Computed values

In experiments on unstrained InS (orthorhombic, Pnnm), the smallest direct gap is 2.58 eV (single crystal, 10 K, optical absorption). Calculations on InS (Pnnm) ((001)-plane biaxial strain: +0.8%) with HSE06 hybrid DFT (remark: doubtful: the result may owe much to the strain of another method's geometry) yield a calculated smallest direct gap of 2.529 eV. With DD-r2SCANH, we obtain for GaAl4N5 (I4/m) (at 8 GPa) a calculated smallest direct gap of 6.229 eV. Calculations on BaSnTeO6 (P-6c2) with DD-r2SCANH yield a calculated smallest direct gap of 6.381 eV. Measurements on YOF (R-3m) find a band gap of 7.2 eV (powder). Calculations on YOF (Pnma) with B1WC yield a calculated smallest direct gap of 7.125 eV. With DFT-LDA, we obtain for BaHfV2O8 (P-3m1) a calculated smallest direct gap of 3.046 eV. Calculations on double perovskite Ba2CdWO6 (Fm-3m) with HSEsol yield a calculated smallest direct gap of 4.826 eV. Calculations on In3Ga2P2As3 (C2) with HSE06 hybrid DFT yield a calculated smallest direct gap of 1.131 eV. Calculations on AgLi2LaP2 (P-3m1) (+3% uniaxial deformation along [0001], cell otherwise fixed) with HSE06 hybrid DFT yield a calculated smallest direct gap of 0.942 eV, an energy relative to the unstrained cell of 6.422 meV/atom and a uniaxial stress, positive in tension of 3.669 GPa. Calculations on ZrPtGe (F-43m) with HSE06 hybrid DFT yield a calculated smallest direct gap of 2.479 eV. Calculations on SrAg2S2 (I41/amd) (+1% uniaxial strain parallel to [110]) with M08-SO yield a calculated smallest direct gap of 4.820 eV. Calculations on KTiF5 (Immm) (lattice fixed to that of KZrF5) with BLYP+U yield a calculated smallest direct gap of 4.267 eV. Calculations on CsLiMgO2 (C2/m) with evGW0@r2SCAN yield a calculated smallest direct gap of 5.842 eV.